Computed values

r²SCAN run on MoSi2C3 in P3m1 finished: ρ = 4.658 g/cm3, nearest-neighbor distance averaged over all atoms = 1.909 Å, unit-cell parameter a = 3.100 Å, unit-cell edge length c = 8.060 Å, avg. NN distance at the Mo site (4 neighbors) = 2.041 Å
PBEsol run on K2AlTlTe4 in I-42m, No. 121 finished: lowest optical phonon frequency at Γ (imaginary shown as negative) = 38.99 cm-1
PBEsol run on RbZnBiF6 in P312, No. 149 finished: elastic tensor component C33 = 24.24 GPa, elastic tensor component C44 = 10.33 GPa, Poisson's ratio (Hill) = 0.344, longitudinal sound velocity v_l (polycrystalline) = 2.941 km/s, transverse acoustic velocity v_T in polycrystalline form = 1.435 km/s, θ_D from elastic constants = 179.2 K
HISS run on InAl3P3As in P3m1, No. 156 finished: V/N = 22 Å³/atom
PET-MAD-S 1.6 (machine-learned potential) run on AgInAt4 in I-4, No. 82 finished: G_H = 4.28 GPa, aggregate Young's modulus Y (VRH) = 11.24 GPa, elastic tensor component C11 = 13.79 GPa, elastic tensor component C12 = 5.20 GPa, elastic tensor component C13 = 10.41 GPa, elastic tensor component C33 = 15.74 GPa
HSE06 run on AlIn3Se4 in Pm-3m, No. 221 finished: V/N = 24 Å³/atom
PBEsol run on MgZnS2 in P-4m2, No. 115 finished: calculated direct gap E_g,dir = 2.554 eV
rVV10 run on vulcanite CuTe in Pmmn, +3% biaxial strain in the (001) plane finished: V/N = 24 Å³/atom; vs measured: unstrained CuTe (Pmmn): volume = 21.37 Å³/atom (diffraction)
PBEsol run on Y2Ni2Al in Immm finished: mean density of states in a window of roughly ±0.2 eV centred on E_F = 0.743 states/eV per atom
r²SCAN run on Pb5SSe3Te in R3m, No. 160 finished: lowest optical phonon frequency at Γ (imaginary shown as negative) = 18.96 cm-1
GAM run on La2Zn2PSbO2 in P4mm finished: V/N = 21 Å³/atom
PBEsol run on chalcopyrite zinc germanium arsenide in I-42d, No. 122, +1.2% biaxial strain in the (110) plane finished: lowest optical phonon frequency at Γ (imaginary shown as negative) = 68.46 cm-1
PET-OMat-S (machine-learned potential) run on ZrSnO4 in I-4m2, No. 119, +2.4% biaxial strain in the (001) plane, other dimensions held finished: ΔE vs. the undeformed cell = 17.80 meV per atom, half-trace of the in-plane stress tensor (compression negative) = 7.667 GPa
r2SCAN+SOC run on Ta4Nb4NiPd3 in I4mm, No. 107, at 3 GPa finished: mean density of states in a window of roughly ±0.4 eV centred on E_F = 0.746 states/eV per atom
HSE06 run on ZrZnGe2 in P4/nmm, No. 129 finished: elastic tensor component C44 = 79.08 GPa, Poisson's ratio (Hill) = 0.238, longitudinal sound velocity v_l (polycrystalline) = 5.328 km/s, transverse acoustic velocity v_T in polycrystalline form = 3.123 km/s, θ_D from elastic constants = 399.7 K
PBEsol run on SrLaPSe in R3m, No. 160, +1.6% biaxial strain in the (0001) plane (remark: without LO-TO splitting) finished: ω_max(Γ) = 232 cm-1
HSE06 run on high-pressure clinoenstatite (magnesium metasilicate) in C2/c, No. 15, -2.25% biaxial strain in the (001) plane, other dimensions held (remark: without LO-TO splitting) finished: ω_max(Γ) = 1107 cm-1; vs measured: unstrained MgSiO3 (R-3): highest zone-centre phonon = 802 cm⁻¹ (powder, 293 K, Raman spectroscopy)
r²SCAN run on Sn4Se3S in Cm, No. 8 finished: formation energy from the elements = -0.4 eV/atom
r2SCAN+SOC run on Mo2Si in P4/nmm, No. 129, on the lattice of Ti2Si finished: mean density of states in a window of roughly ±0.2 eV centred on E_F = 0.685 states/eV per atom
PBE0 run on In2AlP2Sb in Cm, No. 8, on the lattice of In2AlP2As finished: calculated energy band gap = 1.9 eV
HSE06 run on NiAuAl2 in R3m, No. 160 finished: lowest optical phonon frequency at Γ (imaginary shown as negative) = 68.39 cm-1
PBEsol run on ZrRh2Zn in Fm-3m, No. 225, on the lattice of TiRh2Zn finished: EPC constant λ = 0.106, 300 K electron mean free path = 27.52 nm
WC run on strontium carbide in C2/m, No. 12, on the lattice of CaC2 finished: calculated direct gap E_g,dir = 1.921 eV
PET-OMat-S (machine-learned potential) run on ScRuIn in I4mm finished: V/N = 18 Å³/atom
LDA run on calcium silicon nitride in I-42d, No. 122 finished: hole effective mass (harmonic mean over directions) = 1.250 m0
r²SCAN run on LiCuGa2Se4 in I-42m, -0.5% uniaxial strain along [100] (remark: without LO-TO splitting) finished: ω_max(Γ) = 381 cm-1
r²SCAN run on SrY2F8 in C2/m, -1.5% uniaxial strain along [001], other dimensions held finished: nearest-neighbor distance averaged over all atoms = 2.268 Å, minimum first-shell distance around Sr = 2.523 Å, maximum first-shell bond length around strontium = 2.826 Å
PBEsol run on Mg2ZrCu in P4/mmm finished: formation energy from the elements = 0.0 eV/atom
PBEsol run on SrAlPd2Ga in I-4m2 finished: compression modulus = 83 GPa
PET-OMAD-S (machine-learned potential) run on Mg2ScPb in P4/mmm, No. 123 (remark: without LO-TO splitting) finished: ω_max(Γ) = 241 cm-1
r²SCAN run on ZrPtCu2 in P4/mmm, No. 123 finished: V/N = 15 Å³/atom
PBEsol run on Zn4SeTe3 in R3m finished: lowest optical phonon frequency at Γ (imaginary shown as negative) = 34.44 cm-1